First-principles data

Compound	Symmetry	experimental value	Method	Result
D03 Fe<sub>3</sub>Ge	-	Fe3Ge (Pm-3m): ordered moment 2.2 μB (for Fe, magnetization and Mossbauer spectroscopy)	WC	density of electronic states g(E) within roughly 0.4 eV on either side of the Fermi level 0.837 states/eV per atom; degree of spin polarisation around E<sub>F</sub> -5.28 %; maximum local spin moment 2.561 Bohr magnetons
Ti<sub>3</sub>TaN	#221	-	r2SCAN+SOC	density of electronic states g(E) within roughly 0.4 eV on either side of the Fermi level 0.597 states/eV per atom